Simulation summary

Q: What does r2SCAN meta-GGA give for Y₃CdN (Pm-3m, cubic)?
A: The K_0 is 86 GPa.

Task: estimate the r2SCAN meta-GGA result for α-spodumene (LiAlSi₂O₆) (spin-paired calculation).
Answer: K_0 147 GPa
In the lab, LiAlSi2O6 (spodumene HT-C2/c) shows a bulk modulus of 144 GPa.

Q: What does r2SCAN meta-GGA give for pyrite-type SiN₂?
A: The K_0 is 352 GPa.
Experiment gives it a bulk modulus of 354 GPa.

Task: estimate the r2SCAN meta-GGA result for TaV₂C₂P (P6₃/mmc, hexagonal).
Answer: K_0 247 GPa

Task: estimate the r2SCAN meta-GGA result for V₄NiB₄H (Imm2, orthorhombic).
Answer: K_0 268 GPa

Q: What does r2SCAN+rVV10 give for RbScF₄ (P2₁/m, monoclinic)?
A: The K_0 is 36 GPa.

Q: What does r2SCAN meta-GGA give for VMn2Ru4Sn (P4/mmm)?
A: The K_0 is 217 GPa.

Q: What does r2SCAN meta-GGA give for Nb₂W₅Co₆ (R3m, rhombohedral)?
A: The K_0 is 292 GPa.

Q: What does r2SCAN meta-GGA give for ThOs₂Si₂ (I4/mmm, tetragonal) (spin-paired calculation)?
A: The K_0 is 191 GPa.

Task: estimate the r2SCAN meta-GGA result for Al₂SnO₅ (C2/c, monoclinic).
Answer: K_0 214 GPa

Task: estimate the r2SCAN+rVV10 result for dysprosium metaborate (DyB₃O₆) (P1, triclinic).
Answer: K_0 63 GPa

Task: estimate the r2SCAN+rVV10 result for Ba₃Sn₂O₅(OH)₄ (C2, monoclinic).
Answer: K_0 109 GPa